Simulation summary

Within HSE06 hybrid DFT, NiKSbBr₂Cl₄ (C2, monoclinic) is found to have a magnetic moment of 0.2 μB/atom.
FeOCl (P2/c) (on the lattice of FeOBr) was studied in rVV10, where its calculated band gap equals 0.2 eV. When unstrained FeOCl (Pmmn) is measured, the band gap is 1.9 eV.
SnMoV₂ (Ama2, orthorhombic) (+0.75% biaxial strain in the (010) plane) was studied in DFT (PBEsol) (remark: doubtful: the average over energy may be far from the value at the Fermi level itself, and can even change the other way), where its density of states within about 0.2 eV of the Fermi level equals 0.642 states/eV per atom.
Within rSCAN, SrBaO₄ (C2/m, monoclinic) (at 12 GPa) is found to have an electron effective mass of 0.55 m_e.
Within PET-OMAD-S (machine-learned potential), RuMoNb₆ (I4/mmm, tetragonal) is found to have a bulk modulus of 180 GPa.
Al₅InAsSb₅ (P3m1, trigonal) was studied in rSCAN, where its calculated band gap equals 0.8 eV.
Ba2LuBiO6 (Fm-3m) was studied in sX-LDA, where its calculated smallest direct gap equals 3.446 eV.
L10 RhV (+3.38% shear strain between [110] and [001]) was studied in DFT-LDA, where its density of states within about 0.2 eV of the Fermi level equals 1.061 states/eV per atom, its mean Fermi velocity equals 4.520 10⁵ m/s, its energy relative to the unstrained cell equals 6.558 meV/atom and its shear stress equals 4.795 GPa.
Ti₃Y₅N₈ (R3̄m, rhombohedral) (+0.8% uniaxial strain along [1-100]) was studied in HSE06 hybrid DFT, where its calculated band gap equals 0.0 eV.
ZnAuLaSb₂ (P3m1, trigonal) was studied in HSE06 hybrid DFT, where its formation energy equals -0.7 eV/atom.
Within SevenNet-0 (machine-learned potential), HfFe2Al (Fm-3m) (-1% uniaxial strain along [110]) is found to have a volume of 14 Å³/atom.
Within HSE06 hybrid DFT, AlRb₃F₆ (I4/mmm, tetragonal) is found to have a volume of 19 Å³/atom.
Zr4N3 (R3m) (-1.6% biaxial strain in the (0001) plane) was studied in DFT-LDA, where its volume equals 13 Å³/atom.
Within PET-OMat-S (machine-learned potential), AgFe₈ (I4/mmm, tetragonal) (-3.6% biaxial strain in the (001) plane) is found to have a volume of 12 Å³/atom.
SnZr₄C₂Sb (P6̄m2, hexagonal) (at 6 GPa) was studied in MS-B86bl, where its volume equals 17 Å³/atom.
Ti₂WHfSi₄ (Pmm2, orthorhombic) was studied in DFT (PBEsol), where its lowest optical phonon at the zone centre (negative if imaginary) equals 78.39 cm⁻¹.
C₄H₈N₁₀O₈ (P1̄, triclinic) (+0.8% biaxial strain in the (010) plane) was studied in rVV10 (remark: doubtful), where its hole mass (harmonic mean over directions) equals 5.671 m_e.
Within MGGAC, Ti3Si5C8 (P3m1) (on the lattice of Zr3Si5C8) is found to have a hole mass (harmonic mean over directions) of 0.658 m_e.
Within DFT (PBEsol), Cu₄AgPt₂Ru (R3̄m, rhombohedral) is found to have a formation energy of 0.1 eV/atom.
Within SCAN+rVV10, cubic perovskite VCaO₃ is found to have a magnetic moment of 0.2 μB/atom.
Ba2SeH2 (I4/mmm) (+0.8% uniaxial strain along [100]) was studied in DFT (PBEsol), where its volume equals 23 Å³/atom.
Within DFT (PBEsol), CaPt6B2 (P6/mmm) is found to have a formation energy of -0.5 eV/atom.
Within MS1, CoIr₂Y₂ (Immm, orthorhombic) (at 15 GPa) is found to have a magnetic moment of 0.3 μB/atom.
Pd2TeSe3 (Pc) (+0.75% biaxial strain in the (010) plane) was studied in EV93, where its calculated band gap equals 0.0 eV.
GaIn₃S₄ (P3m1, trigonal) was studied in rev-vdW-DF2, where its formation energy equals -0.6 eV/atom.
Within DFT (PBEsol), PtNiMo₂ (Pmm2, orthorhombic) (at 2 GPa) is found to have a density of states within about 0.2 eV of the Fermi level of 0.795 states/eV per atom and a mean Fermi velocity of 3.362 10⁵ m/s.
C₃H₃IO₂ (Cmce, orthorhombic) (at 1.5 GPa) was studied in SevenNet-0+D3(BJ) (machine-learned potential), where its volume equals 12 Å³/atom. Experiment gives C3H3IO2 (Cmce) at ambient pressure a volume of 13.97 Å³/atom (213 K, diffraction).
IrCsF₆ (R3̄m, rhombohedral) (-0.75% uniaxial strain along [0001]) was studied in vdW-DF-C09, where its spin polarisation near the Fermi level equals -100 % and its largest spin moment on one atom equals 1.165 μB.
AlIn₃Sb₄ (Amm2, orthorhombic) was studied in SCAN0 (remark: doubtful: it includes the strain energy of another functional's geometry), where its energy relative to the I-42m order equals 7.198 meV/atom.
Within GLLB-SC, AlBN₂ (P4̄m2, tetragonal) (+1.5% biaxial strain in the (110) plane) is found to have an electron effective mass of 0.45 m_e.
Ti₂Al₂BaO₈ (P3̄, trigonal) was studied in SevenNet-l3i5 (machine-learned potential), where its formation energy equals -3.1 eV/atom.
cubic perovskite barium ruthenate (Pm3̄m, cubic) (at 12 GPa) was studied in DFT (PBEsol) (remark: doubtful), where its shear modulus (Hill average) equals 103.7 GPa, its Young's modulus (Hill average) equals 271.7 GPa, its elastic constant C11 equals 382.0 GPa, its elastic constant C12 equals 166.1 GPa, its elastic constant C44 equals 101.0 GPa and its Poisson's ratio (Hill average) equals 0.310.